First-principles data

Crystal  Space group  Case  Method  Remark  Result  measured
HfZnAl2  P4/mmm  -  LDA  -  D(E) averaged from about 0.2 eV below to about 0.2 eV above E_F 0.248 states/eV per atom; average v_F 8.289 10⁵ m/s; Drude plasma energy ħω_p averaged over directions 5.863 eV; free-carrier plasma energy in the ab plane 5.731 eV; c-axis Drude plasma frequency 6.119 eV; ρ_0λ averaged over transport directions 13.80 10⁻¹⁶ Ω m²  -
LiCu2Rh3S6  R-3  -  HSE  -  density ρ 5.756 g/cc; avg. NN distance r_NN 2.434 Å; unit-cell parameter a 6.135 Å; c 16.86 Å; mean separation ⟨d⟩ between lithium and its 8 closest neighbors 2.644 Å; mean separation ⟨d⟩ between copper and its 8 closest neighbors 2.639 Å  -
Al3PdSr  I4mm, no. 107  -  PET-OMat-S (machine-learned potential)  without LO-TO splitting  highest phonon wavenumber at q = 0 (without LO–TO splitting) 289 1/cm  -
cadmium diphosphate (Cd2P2O7)  C2/m, no. 12  -  HSE  -  volume 12.6 Å3/atom  Cd2P2O7 (P-1): volume = 12.12 Å³/atom (292 K, diffraction)
Lu2TeS  R-3m  -  GGA-PBEsol  -  basal-plane resistivity scaling figure of merit (ρ_0λ) 28.24 10⁻¹⁶ Ω m²; Poisson's ratio (Voigt–Reuss–Hill average) 0.309; polycrystalline P-wave velocity 3.816 km/s; isotropic aggregate V_S 2.005 km/s; elastic Debye temperature θ_D 237.0 K  -
Sr3OS2  P-3m1, no. 164  -  LDA  without LO-TO splitting  highest phonon wavenumber at q = 0 (without LO–TO splitting) 340 1/cm  -
NbCaNO2  P4mm, no. 99  -  TPSSh  -  calculated direct band gap 2.967 eV  -
MgCd7SSe7  P3m1  -0.5% biaxial strain in the (0001) plane  GGA-PBEsol  without LO-TO splitting  highest phonon wavenumber at q = 0 (without LO–TO splitting) 301 1/cm  -
Ga2In2Sb3As  P3m1, no. 156  +1.5% (0001) biaxial strain  GGA-PBEsol  without LO-TO splitting  highest phonon wavenumber at q = 0 (without LO–TO splitting) 209 1/cm  -
Ag3LiRu2Sc6  I4mm, no. 107  -  GGA-PBEsol  -  D(E) averaged from about 0.4 eV below to about 0.4 eV above E_F 0.754 states/eV per atom; Voigt–Reuss–Hill shear modulus 40.58 GPa; VRH Young's modulus 106.0 GPa; highest phonon frequency at q = 0 for the cell used in the calculation 367.9 1/cm; ΔH_mix relative to Sc3RuAg2 (P4/mmm) and Sc3RuLi2 (P4/mmm) -17.66 meV per atom; Poisson's ratio (Voigt–Reuss–Hill average) 0.306  -
Lu2S2Te  Immm, no. 71  -  LAK  doubtful: it includes the strain energy of another functional's geometry  ΔE_f -2.03 eV/atom  -
Ta2BaK2O7  I4/mmm, no. 139  external pressure of 8 GPa  r²SCAN  -  lowest zone-centre optic mode frequency (negative when imaginary) 73.94 1/cm  -
Pb2Ga2KCs  P4mm, no. 99  -  SevenNet-0 (machine-learned potential)  -  ΔE_f -0.20 eV/atom  -
ScNi2Al  P4/mmm  -  PET-OMat-S (machine-learned potential)  -  lowest zone-centre optic mode frequency (negative when imaginary) 151.1 1/cm  -
alpha-krypton(II) fluoride  I4/mmm, no. 139  -  HSE06+BSE  -  E_b^exc of the direct-exciton ground state 4.779 eV; E_opt (first bright exciton) 4.483 eV  -
Si5C3  R3m, no. 160  uniaxial [0001] strain of +2%  r²SCAN  -  volume 12.6 Å3/atom  -
SnBaS3  C2/m, no. 12  -  GGA-PBEsol  -  ΔE_f -1.15 eV/atom  -
FePb2  P42/mnm  -  r²SCAN  not the ground state  magnetic moment per atom 0.87 μB/atom  -
Sn2Cd2PAs3  C2, no. 5  -  HSE  -  calculated band gap 0.51 eV  -
GaFrS2  C2/c, no. 15  -  PET-MAD-S 1.6+D3(BJ) (machine-learned potential)  -  lowest zone-centre optic mode frequency (negative when imaginary) 31.45 1/cm  -
Co2SrGe2  I4/mmm, no. 139  -  r²SCAN  -  D(E) averaged from about 0.2 eV below to about 0.2 eV above E_F 0.359 states/eV per atom  -
MoZrSe2Te2  P3m1, no. 156  -  rVV10  -  volume 25.9 Å3/atom  -
FePtNi  I4mm  +2.4% biaxial strain in the (110) plane, other dimensions held  AM05  -  D(E) averaged from about 0.2 eV below to about 0.2 eV above E_F 0.860 states/eV per atom; average v_F 3.827 10⁵ m/s; spin polarisation in the vicinity of the Fermi level -52.81 %; highest spin magnetic moment among all atomic sites 2.940 Bohr magnetons  -
Ce4Mn4SiGe3  I4mm  -  GGA-PBEsol  -  volume 18.4 Å3/atom  -